chalcostibite CuSbS2 (Pnma)
functional: r2SCAN+D4
remark: without LO-TO splitting
highest-frequency Γ mode without LO–TO splitting: 347 1/cm
expt.: CuSbS2 (chalcostibite, Pnma): highest zone-centre phonon = 335 cm⁻¹ (film, Raman)

ZnMn2O4 (I41/amd)
functional: r2SCAN+D4
remark: without LO-TO splitting
highest-frequency Γ mode without LO–TO splitting: 670 1/cm
expt.: highest zone-centre phonon = 679 cm⁻¹ (tetragonal spinel, ceramic, 300 K, micro-Raman scattering)

calcite-type FeBO3 (R-3c)
functional: r2SCAN+U, harmonic
remark: without LO-TO splitting
highest-frequency Γ mode without LO–TO splitting: 1228 1/cm

MgAl2O4 spinel (Fd-3m)
functional: rVV10
remark: without LO-TO splitting
highest-frequency Γ mode without LO–TO splitting: 733 1/cm
expt.: highest zone-centre phonon = 768 cm⁻¹ (cubic spinel, single crystal, confocal Raman)

CuFeS2 (I-42d, No. 122)
functional: revTPSS
remark: without LO-TO splitting
highest-frequency Γ mode without LO–TO splitting: 363 1/cm

eskolaite (Cr2O3)
functional: revPBE
remark: without LO-TO splitting
highest-frequency Γ mode without LO–TO splitting: 599 1/cm

epsilon-FeSi (P213)
functional: PBEsol, harmonic, on the crystal relaxed again in that
remark: without LO-TO splitting
highest-frequency Γ mode without LO–TO splitting: 476 1/cm
expt.: highest zone-centre phonon = 466 cm⁻¹ (cubic, single crystal, 20 K, infrared reflectivity with Kramers-Kronig analysis)

scheelite-type BaMoO4 (I4_1/a, No. 88)
functional: vdW-DF3-opt2
remark: without LO-TO splitting
highest-frequency Γ mode without LO–TO splitting: 880 1/cm
expt.: highest zone-centre phonon = 892 cm⁻¹ (spontaneous Raman)